Computed values

cubic Ni₄CoHf (space group F-43m), neutral missing Hf atom (v(Hf)), 24-atom supercell | DFT-r2SCAN | D(E) averaged from about 0.4 eV below to about 0.4 eV above E_F: 0.907 states/eV per atom | spin polarization near the Fermi level: -52.92 % | total magnetic moment per cell: 13.99 μB | maximum atom-resolved spin moment: 2.099 μB
TiIrCoGe (space group I-4m2) | SevenNet-l3i5 (machine-learned potential) | volume per atom: 13.6 Å^3/atom
tetragonal Mo₂WTa (space group P4/mmm), neutral W-on-Mo antisite defect (W(Mo)), 32-atom supercell | DFT-r2SCAN | D(E) averaged from about 0.4 eV below to about 0.4 eV above E_F: 0.443 states/eV per atom
orthorhombic In₃P₂As (space group Pmn2₁) | MACE-MPA-0 (machine-learned potential) | bulk elastic modulus: 63 GPa
Nb3V2C2N3 (space group P3m1), Zr substituting for Nb (site 1 of 3), 1 in 12 | DFT-r2SCAN | length of lattice vector a: 2.926 Å | unit-cell parameter c: 13.89 Å | mean dopant–neighbour distance over the 6 closest atoms: 2.275 Å | relative change in mean atomic volume: 0.767 %
fluorite PaO₂, Zr dopant on a Pa site (Zr(Pa)), site fraction 1/8 | DFT-HSE06 | D(E) averaged from about 0.4 eV below to about 0.4 eV above E_F: 0.418 states/eV per atom
orthorhombic ordered AlAs₀.₂Sb₀.₈ (space group Imm2), neutral missing Sb atom (v(Sb)) (site 1 of 2), 50-atom supercell, elemental reference states | DFT-PBEsol | ΔE_f: 3.29 eV
monoclinic AuPd₅ (space group C2/m) | EAM (force field) (remark: without LO-TO splitting) | highest-frequency Γ mode without LO–TO splitting: 200 1/cm
trigonal Co₂RhLa₆(11-20) slab (space group P-31m), slab thickness = 7.0 Å | r2SCAN+rVV10 | surface formation energy: 0.98 J m⁻²
tetragonal RuMgAs (space group P4/nmm) | DFT-r2SCAN | D(E) averaged from about 0.4 eV below to about 0.4 eV above E_F: 0.455 states/eV per atom
Sn3SiGe (space group Imma) | DFT-HSE06 | volume per atom: 29.2 Å^3/atom
Sc3Hf2ZrN6 (space group C2/m), neutral Sc-on-Hf antisite, 36-atom cell | DFT-r2SCAN | average outward relaxation of the first-neighbor shell around the defect: 0.018 Å | largest host-atom relaxation distance: 0.021 Å
monoclinic W₃Nb₄ (space group Cm) | DFT-PBEsol | volume per atom: 16.6 Å^3/atom
tetragonal YCaSe₂F(100) slab (space group P4/nmm), slab thickness = 7.9 Å | DFT-PBEsol | CBM depth below vacuum: 3.92 eV
hexagonal AlCo₅ (space group P-62m), neutral missing Co atom (v(Co)) (next to 3 Al and 9 Co), 36-atom supercell | DFT-PBEsol | D(E) averaged from about 0.4 eV below to about 0.4 eV above E_F: 1.183 states/eV per atom | spin polarization near the Fermi level: -52.13 % | maximum atom-resolved spin moment: 1.503 μB
hexagonal MgCa₅ (space group P-62m), neutral missing Ca atom (v(Ca)) (next to 10 Ca and 2 Mg), 36-atom supercell | DFT-r2SCAN | average outward relaxation of the first-neighbor shell around the defect: -0.035 Å | largest host-atom relaxation distance: 0.283 Å
Nb6C5N (space group P-31m) | DFT (LDA) | D(E) averaged from about 0.4 eV below to about 0.4 eV above E_F: 0.443 states/eV per atom
wolframite-type MoMgO₄, Zr dopant on a Mg site (Zr(Mg)), site fraction 1/4 | r2SCAN+D3(BJ) | total magnetic moment per cell: 2 μB | maximum atom-resolved spin moment: 0.514 μB
orthorhombic ordered InP₀.₅Sb₀.₅ (space group Ima2), neutral missing In atom (v(In)) (next to 1 P and 3 Sb), 32-atom supercell, elemental reference states | DFT-HSE06 (remark: doubtful: it includes the strain energy of another functional's geometry) | ΔE_f: 2.65 eV
rhombohedral HoNaS₂ (space group R-3m) | DFT-HSE06 (remark: not the ground state) | magnetic moment per atom: 1.00 μB per atom
tetragonal Pt₅MgAs (space group P4/mmm), Cd dopant on a Mg site (Cd(Mg)), site fraction 1/4 | PET-OMAD-S (machine-learned potential) | substitution energy: 1.64 eV
tetragonal CuBaAs(100) slab (space group I4₁md), slab thickness = 8.8 Å | rev-vdW-DF2 | work function: 2.98 eV
orthorhombic LiSb₃O₄Cl₂ (space group Amm2) | TASK | calculated largest energy gap near the Fermi level: 3.102 eV | calculated HOMO-LUMO gap: 3.102 eV
tetragonal Al₅CoMn₄ (space group P4/mmm) | DFT-PBEsol | wavenumber of the lowest-lying optical phonon at the Brillouin zone centre (negative if imaginary): 96.54 1/cm
rhombohedral InSbSeTe₂ (space group R-3m), isolated sheet, thickness 1 layer | SevenNet-l3i5+D3(BJ) (machine-learned potential) | formation energy from the elements: -0.19 eV per atom
Ge₂SnF₈, neutral missing F atom (v(F)) (site 1 of 3) in a sheet, 33-atom supercell | r2SCAN+rVV10 (remark: doubtful) | CBM depth below vacuum: 4.94 eV
FeNbO4 (space group C2/m) | SCAN+rVV10 | total magnetic moment per cell: 30 μB | maximum atom-resolved spin moment: 4.149 μB
InNbO4 (space group P2/c) | DFT (LDA) (remark: doubtful: it includes the strain energy of another functional's geometry) | formation energy from the elements: -2.58 eV per atom
monoclinic GaIn₃Y₈O₂ (space group Pm) | SevenNet-l3i5 (machine-learned potential) | volume per atom: 26.4 Å^3/atom
monoclinic MoWS₂Se₂ (space group C2/m) | LDA (VWN) | calculated E_g^dir: 1.463 eV [lab value: MoWS2Se2 (alloy, P63/mmc): optical gap 1.74 eV (nanostructure, UV-Vis absorbance)]
orthorhombic Cu₂MgSiS₄ (space group Pmn2₁), Re dopant on a Si site (Re(Si)), site fraction 1/4 | TASK | total magnetic moment per cell: 1 μB | maximum atom-resolved spin moment: 0.617 μB
SnAu2F8 (space group P-1), sheet, 2 layers | HSE06+D3(BJ) (remark: doubtful) | orientationally averaged effective hole mass (harmonic average): 5.344 m0